Calculated properties

Ca2ZnSb2 in C2/m, No. 12, (010) plane strained biaxially by +2% by HSE => theoretical Eg 0.21 eV
Mg3MoN4 in C2/m, No. 12 by HSE => theoretical Eg 2.91 eV
MnSnS4 in P2/m, No. 10, magnetic ordering: ferromagnetic by r2SCAN+rVV10 => theoretical Eg 0.00 eV
CuNCO in Pm by evGW0@r2SCAN => theoretical Eg 2.05 eV
BaCa3Rh6Cu2 in R3m, No. 160, -2.4% [0001] uniaxial strain by HSE => theoretical Eg 0.00 eV
La2AgAuSn4 in Amm2, No. 38, with the lattice vectors of La2AgAuGa4 by r²SCAN => theoretical Eg 0.00 eV
V2Re2Mo3 in C2/m, No. 12 by HSE => theoretical Eg 0.00 eV
CoNiCl6 in P-31m, No. 162, +3% axial strain along [0001] at fixed cross-section by r2SCAN+rVV10 => theoretical Eg 0.00 eV
AgIn8Bi2 in C2/m, No. 12, (100) plane strained biaxially by -1.2% by GGA-PBEsol => theoretical Eg 0.00 eV
Mn5Ga2Ge in I-4m2, No. 119 by GGA-PBEsol (remark: not the ground state) => theoretical Eg 0.00 eV
C5H10N2NiO8 in P-1 by DD-RSH-CAM => theoretical Eg 6.86 eV
CsS3Cl in R3m by AM05 => theoretical Eg 1.54 eV
stannite Cu2HgSiTe4 in I-42m, No. 121, +2% [100] uniaxial strain by r2SCAN50 => theoretical Eg 2.89 eV
alpha-PbO2-type SnO2 in Pbcn by LAK => theoretical Eg 2.42 eV; vs experiment: SnO2 (Pbcn): band gap 3.74 eV (film, optical transmission)
Nb2O5 in Pmma, No. 51, (001) plane strained biaxially by -1% by r²SCAN => theoretical Eg 1.81 eV; vs experiment: Nb2O5 (phase not stated): band gap 3.4 eV (n-type)
VPO5 in P4/nmm, No. 129, relaxed from P4/nmm by r²SCAN => theoretical Eg 1.74 eV
Mn2Ga2Se5 in P-3m1 by BEEF-vdW (remark: not the ground state) => theoretical Eg 0.00 eV
Ti2MnIr2PdAl2 in P-4m2, No. 115 by mBEEF => theoretical Eg 0.00 eV
K2Al2S3Te in C2 by HSE => theoretical Eg 4.18 eV
Pb2Sb2Te3S2 in Cm, No. 8 by mBJ => theoretical Eg 0.41 eV
Ta3Pb in I-42m, -4.5% biaxial strain in the (110) plane by r²SCAN => theoretical Eg 0.00 eV; vs experiment: unstrained Ta3Pb (Pm-3n): band gap 0 eV (a metal, no gap)
CeIrGa3 in I4mm, No. 107 by HSE => theoretical Eg 0.00 eV
La2MnIr4As3 in P-4m2, No. 115 by HSE (remark: not the ground state) => theoretical Eg 0.00 eV
TaCu6Al5 in Cmmm, No. 65, +2.4% biaxial strain in (001), no Poisson relaxation by HSE => theoretical Eg 0.00 eV